optB86b-vdW gives Ta2Ca3O3S4 (space group P63) (remark: doubtful: it includes the strain energy of another functional's geometry) a formation energy of -2.3 eV/atom.
TM gives Hf3S5Te (space group P3m1) (remark: doubtful: it includes the strain energy of another functional's geometry) a formation energy of -1.5 eV/atom.
LDA gives BiAgCa (space group P63mc) a formation energy of -0.6 eV/atom.
PBEsol gives NiPdPtFe5 (space group Immm) a formation energy of 0.0 eV/atom.
PBEsol predicts that CuNiPtFe (space group I-4m2) has a formation energy of -0.1 eV/atom.
WC predicts that trigonal BaSi2 (space group P-3m1) has a formation energy of -0.5 eV/atom. Experiment gives BaSi2 (Pnma) a formation enthalpy of -0.484 eV/atom (powder, Knudsen effusion vapour pressures).
PET-OMat-S (machine-learned potential) predicts that MgFePd6 (space group Cmmm) has a formation energy of -0.3 eV/atom.
MS1 gives SnSe (space group P-6m2) a formation energy of -0.2 eV/atom. In experiments on SnSe (Pnma), the formation enthalpy is -91 kJ/mol.
rVV10 gives C4H4S2 (space group P21) a formation energy of 0.1 eV/atom.
r2SCAN gives Ir8Ge (space group I4/mmm) a formation energy of 0.1 eV/atom.
r2SCAN gives Al4Ga2P3Sb3 (space group P-4m2) (P-4m2 configuration, 44% heteroatomic pairs) a formation energy of -0.4 eV/atom.
r2SCAN predicts that ZnTl2S2 (space group Ibam) has a formation energy of -0.6 eV/atom.
BEEF-vdW predicts that GaAl2Zn3Au3Ta3 (space group P-1) (remark: doubtful: it includes the strain energy of another functional's geometry) has a formation energy of -0.1 eV/atom.
r2SCAN predicts that GaIn5Se8 (space group I-4) has a formation energy of -0.6 eV/atom.
MACE-MPA-0 (machine-learned potential) gives CuKRb2Cs2Sb2 (space group R-3m) a formation energy of -0.3 eV/atom.
PBEsol predicts that ScBi2TiO6 (space group R3) has a formation energy of -2.3 eV/atom.
r2SCAN gives Sn5Se4Te (space group I4/mmm) a formation energy of -0.4 eV/atom.
r2SCAN predicts that NbTi3C2N2 (space group R3m) has a formation energy of -1.4 eV/atom.
LDA gives NiCr4InSe8 (space group F-43m) (remark: doubtful: it includes the strain energy of another functional's geometry) a formation energy of -0.3 eV/atom.
MACE-MPA-0 (machine-learned potential) gives Pb2SrSb2 (space group R-3m) a formation energy of -0.4 eV/atom.
PBEsol gives NiCr3 (space group Pm-3n) a formation energy of 0.1 eV/atom.
r2SCAN predicts that Co2Ag2CuNi (space group C2/m) has a formation energy of 0.3 eV/atom.
HSE06 predicts that PdNb3 (space group Pm-3n) has a formation energy of -0.2 eV/atom.
MS0 gives Cu3AuLi4 (space group Pmm2) (remark: doubtful: it includes the strain energy of another functional's geometry) a formation energy of -0.1 eV/atom.
PBEsol predicts that WAs2 (space group I4/mcm) has a formation energy of 0.1 eV/atom.
r2SCAN+rVV10 predicts that Cd3SnSe3Te (space group Amm2) (remark: doubtful: it includes the strain energy of another functional's geometry) has a formation energy of -0.5 eV/atom.
MACE-MPA-0 (machine-learned potential) predicts that YNaO2 (space group I41/amd) has a formation energy of -2.9 eV/atom.
PBEsol gives Ca2Ni3 (space group P-3m1) a formation energy of -0.1 eV/atom.
HSE06 predicts that BiAgSr (space group P-6m2) has a formation energy of -0.7 eV/atom.
SevenNet-l3i5 (machine-learned potential) gives HfRu2Ge2 (space group I4/mmm) a formation energy of -0.4 eV/atom.
HSE06 predicts that NiPtIr2 (space group I-4m2) (remark: doubtful: it includes the strain energy of another functional's geometry) has a formation energy of 0.1 eV/atom.
optB86b-vdW predicts that CuHfZr (space group P4/mmm) (remark: doubtful: it includes the strain energy of another functional's geometry) has a formation energy of -0.2 eV/atom.